DFT results

When monoclinic ordered Mg$_{0.25}$Cd$_{0.25}$Zn$_{0.5}$O in Pm, No. 6 (+4.5% shear strain between [100] and [010]) is calculated with GW (G0W0 from PBEsol), the computed E$_g$^dir is 1.705 eV.

Experiment gives unstrained Nb2O5 (orthorhombic T-phase, Pbam) a band gap of 3.42 eV (powder, UV-vis spectroscopy). We ran PBE on Nb2O5 in Pmmn (+2.25% biaxial strain in the (010) plane) and found that its computed E$_g$^dir is 3.032 eV.

We ran PBE on tetragonal ordered AlSb$_{0.5}$P$_{0.5}$ in P$\bar{4}$m2, No. 115 and found that its computed E$_g$^dir is 0.612 eV.

As measured, unstrained SiC (cubic, F-43m) has a smallest direct gap of 6.0 eV (300 K). When 10H-SiC in P3m1 (+3.6% biaxial strain in the (0001) plane, other dimensions held) is calculated with PBEsol, the computed E$_g$^dir is 2.947 eV.

When tetragonal ordered Hf$_{0.5}$Ti$_{0.5}$O$_2$ in I$\bar{4}$m2, No. 119 (at 5 GPa) is calculated with PBEsol, the computed E$_g$^dir is 2.555 eV.

When a 2D form of MoS$_2$ (+1.6% uniaxial strain in its plane, at right angles to a shortest lattice vector) is calculated with r2SCAN, the computed E$_g$^dir is 1.696 eV.

Measurements on Mg0.5Zn0.5O (alloy, P63mc) find a band gap of 4.5 eV (film). When trigonal ordered Mg$_{0.5}$Zn$_{0.5}$O in P3m1, No. 156 (-1.5% biaxial strain in the (0001) plane) is calculated with HSE06, the computed E$_g$^dir is 3.424 eV.

When MgGeTe3 in Pm (-1.2% biaxial strain in the (001) plane) is calculated with rev-vdW-DF2, the computed E$_g$^dir is 0.268 eV.